Simulation summary

crystal, symmetry, case, measured, functional, remark, result
HfZr3P4, P-3m1, -, -, MS0, doubtful: it includes the strain energy of another functional's geometry, formation energy -1.40 eV/atom
SiHBr₃, "P6₃, hexagonal", external pressure of 4 GPa, -, HSE06+D3, -, lowest optical phonon at the zone centre (negative if imaginary) 55.18 cm⁻¹
Al₅RhNiCo₂Ru, "Amm2, orthorhombic", -, -, SOGGA, -, calculated band gap 0.00 eV
GaInNSb, "P3m1, trigonal", external pressure of 6 GPa, -, PBEsol, -, calculated band gap 0.00 eV
SnNi₆Cr, "P4/mmm, tetragonal", "+2% strain along [001], no Poisson relaxation", -, PBEsol, -, density of states within about 0.2 eV of the Fermi level 0.940 states/eV per atom; spin polarisation near the Fermi level 61.36 %; largest spin moment on one atom 1.740 μB; magnetocrystalline anisotropy (positive for an easy axis) 0.010 meV/atom; magnetocrystalline anisotropy per volume (positive for an easy axis) 0.135 MJ/m³; orbital moment of the most magnetic element 0.006 μB
GaIn₂BN₄, "I4̄2m, tetragonal", -, -, PBEsol0, -, calculated smallest direct gap 2.458 eV
Au₂PtMn, "P4/mmm, tetragonal", -, -, PBEsol, not the ground state, density 16.97 g/cm³; mean distance to the nearest neighbour 2.807 Å; lattice constant a 3.969 Å; lattice constant c 3.999 Å; mean distance from the Au site to its 12 nearest neighbours 2.814 Å
Al₁₀RhCuNi₈, "I4/mmm, tetragonal", "(001) biaxial strain, ε = +1.5%", -, PBEsol, -, "density of states within about 0.4 eV of the Fermi level 0.422 states/eV per atom; energy relative to the unstrained cell 2.885 meV/atom; mean in-plane stress, positive in tension 2.336 GPa"
InGeTe2, Imma, -, -, PBEsol, -, formation energy -0.17 eV/atom
AlB2-type CrB₂, "P6/mmm, hexagonal", "(0001) biaxial strain, ε = +2%", unstrained CrB2 (P6/mmm): volume = 7.82 Å³/atom (diffraction), PBEsol, -, volume 7.4 Å³/atom
VNi, P4/mmm, "+1% uniaxial strain along [001], other dimensions held", -, LDA, -, calculated band gap 0.00 eV
CdAg₂SiS₃Te, "Cm, monoclinic", "(001) biaxial strain, ε = +0.8%", -, r2SCAN, -, calculated band gap 0.92 eV
PtPdSi₂, "Pmc2₁, orthorhombic", -, -, PBEsol, -, bulk modulus 183 GPa
W4IrPt3, Fmm2, "+1.6% uniaxial strain along [010], other dimensions held", -, r2SCAN, -, mean distance to the nearest neighbour 2.746 Å; shortest distance from W to its first shell of neighbours 2.744 Å; longest distance from W to its first shell of neighbours 2.841 Å
Ti3Ge, Pm-3n, -, -, HSE06, -, density of states within about 0.2 eV of the Fermi level 0.975 states/eV per atom
V₃B₂, "P4/mbm, tetragonal", "(001) biaxial strain, ε = -1.6%", -, SCAN, -, density of states within about 0.2 eV of the Fermi level 0.307 states/eV per atom
VNbN₂, "Pmm2, orthorhombic", +1% [010] uniaxial strain, -, SevenNet-0 (machine-learned potential), -, "energy relative to the unstrained cell 1.068 meV/atom; uniaxial stress, positive in tension 3.428 GPa"
TlSrBa₂O, "P4/mmm, tetragonal", -, -, MACE-MPA-0 (machine-learned potential), -, shear modulus (Hill average) 20.37 GPa; Young's modulus (Hill average) 51.14 GPa; elastic constant C11 52.47 GPa; elastic constant C12 21.42 GPa; elastic constant C13 26.69 GPa; elastic constant C33 61.18 GPa
TaCu₂LiSeS₃, "C2, monoclinic", -, -, r2SCAN, -, volume 23.3 Å³/atom
CsBrF2, P63/mmc, on the lattice of CsIF2, -, PET-MAD-S 1.6 (machine-learned potential), -, bulk modulus 12 GPa
MnGe2, I4/mmm, -, -, HSE06, -, density of states within about 0.2 eV of the Fermi level 0.413 states/eV per atom; spin polarisation near the Fermi level -30.08 %; largest spin moment on one atom 4.161 μB
Mo2Re2FeCoGa2, P-4m2, -, -, PBEsol, -, density of states within about 0.2 eV of the Fermi level 0.703 states/eV per atom; spin polarisation near the Fermi level 9.97 %; largest spin moment on one atom 0.163 μB
Nb₂Ta₂SiC₂, "R3m, rhombohedral", -, -, PET-OMat-S (machine-learned potential), -, formation energy -0.44 eV/atom
Pt₅ScAs, "P4/mmm, tetragonal", -, -, PBEsol, -, volume 15.9 Å³/atom
Ge₂Sn₃C₃, "Pm, monoclinic", "+1.5% strain along [100], no Poisson relaxation", -, PBEsol, -, calculated band gap 0.00 eV
HfCdTlKS₄, "I222, orthorhombic", -, -, PET-OMat-S+D3(BJ) (machine-learned potential), without LO-TO splitting, highest zone-center phonon frequency 357 cm-1
CdO, P63mc, at 4 GPa, "CdO (Fm-3m) at ambient pressure: smallest direct gap = 2.28 eV (100 K, thermoreflectance)", r2SCAN0, -, calculated smallest direct gap 1.881 eV
Co3Ni4, C2/m, -, -, PBEsol, -, net magnetic moment 1.06 μB/atom
C₃Se₂, "Cmce, orthorhombic", lattice parameters set to C₃S₂ values, -, rev-vdW-DF2, doubtful, mean electron effective mass 0.89 m_e
Pt₄B, "R3̄m, rhombohedral", -, -, PET-OMAD-S (machine-learned potential), -, formation energy -0.14 eV/atom
Sc₂S₂Te, "Immm, orthorhombic", -, -, PBEsol, -, calculated band gap 0.48 eV
Y2Pt4ZnGa3, P-4m2, -2.4% uniaxial strain along [110], -, PBEsol, -, "density of states within about 0.2 eV of the Fermi level 0.427 states/eV per atom; energy relative to the unstrained cell 4.609 meV/atom; uniaxial stress, positive in tension -3.496 GPa"